DFT results

With PBE, we obtain for FeNi (Pm-3m) a net magnetization of 1.74 μB per atom. In experiments on Fe0.5Ni0.5 (alloy, Fm-3m), the saturation moment per atom is 1.65 μB (magnetisation).
With rev-vdW-DF2, we obtain for a two-dimensional structure of GaS (biaxial in-plane strain ε = -3%) an IP of 6.42 eV.
Calculations on Al3NAs2 (I-4m2, No. 119) with PBE yield an E_f of -0.49 eV atom⁻¹.
Calculations on zircon-type BNbO4 (shear strain of +4.5% between the [110] and [001] directions) with r2SCAN0 yield a calculated direct band gap of 5.171 eV.
Calculations on Sn4S7Se (R3m, No. 160) with rSCAN yield a calculated direct band gap of 1.203 eV.
With SevenNet-l3i5 (machine-learned potential), we obtain for AuCu9Ga2 (P3m1, No. 156) (remark: without LO-TO splitting) a maximum zone-center phonon frequency (no LO-TO splitting) of 268 1/cm.
With PBE, we obtain for NiS (R-3m, No. 166) a net magnetization of 0.00 μB per atom.
Calculations on SiGe (I-4m2, No. 119) with SevenNet-0 (machine-learned potential) yield a mean atomic volume of 17.2 Å³ per atom.
With PBEsol, we obtain for SnReS2Te2 (P3m1, No. 156) a calculated bandgap energy of 0.00 eV.
With AM05, we obtain for LiBS2 (R3m) (at 8 GPa) a direction-averaged hole mass m_h (harmonic mean) of 0.787 m_0.
Calculations on BaSrTi2O6 (P4/mmm) with SevenNet-l3i5 (machine-learned potential) yield a mean atomic volume of 12.7 Å³ per atom.
With PBE+D3(BJ), we obtain for TiWS3Te (P3m1) a net magnetization of 0.07 μB per atom.
Calculations on In2AlGaO6 (R3) with SevenNet-0 (machine-learned potential) yield an E_f of -1.97 eV atom⁻¹.
Calculations on YSnPBr (R3m, No. 160) (same cell size and shape as LuSnPBr) with rVV10 yield an average nearest-neighbor distance of 2.835 angstrom and a mean bond length between the Y site and its 6 nearest neighbours of 2.855 angstrom.
With PET-MAD-S 1.6 (machine-learned potential), we obtain for GaAl7P8 (Pm, No. 6) (uniaxially strained by -1% along [010]) a strain-induced change in total energy of 0.798 meV/atom and a σ (uniaxial, tension positive) of -1.284 GPa.
With PBE, we obtain for WVO4 (P2_1/c, No. 14) (spin polarization neglected) a N(E) within ~0.4 eV of E_F of 0.587 states/eV per atom and a ΔE with respect to the FM-initialized state of 84.12 meV per V atom.
Calculations on t-ZrO2 (uniaxially strained by +3% along [001]) with PET-OMat-S (machine-learned potential) yield a mean atomic volume of 11.8 Å³ per atom. Measurements on unstrained ZrO2 (P42/nmc) find a volume of 11.13 Å³/atom (diffraction).
Calculations on InBN2 (P3m1, No. 156) with PBEsol yield an electron effective mass of 0.18 m_0.
Calculations on hexagonal WO3 (P6/mmm, No. 191) (at 20 GPa) with PBEsol yield a calculated direct band gap of 1.526 eV. Experiment gives WO3 (P21/c) at ambient pressure a smallest direct gap of 3.5 eV (direct optical gap, photoelectrochemical).
Calculations on Cr2AlAs (P2_1, No. 4) (biaxial ε_∥ = -1.5%, (100) plane) with PBEsol yield a calculated bandgap energy of 0.00 eV.
Calculations on cubic perovskite CaNbO3 with MACE-MPA-0 (machine-learned potential) yield a speed of sound (longitudinal, polycrystalline) of 7.824 km s⁻¹, a v_t (polycrystal) of 3.801 km s⁻¹ and a θ_D from the mean sound velocity of 538.4 K.
With MACE-MPA-0 (machine-learned potential), we obtain for ilmenite-type LiNbO3 a mean atomic volume of 11.7 Å³ per atom. Experimentally, LiNbO3 (R-3) has a volume of 11.26 Å³/atom (diffraction).
With LDA, we obtain for MoSeTe (P-6m2, No. 187) (remark: doubtful) an electron effective mass of 0.46 m_0.
Calculations on SnGe3 (P-6m2, No. 187) with GFN1-xTB (tight binding) yield a mean atomic volume of 26.4 Å³ per atom.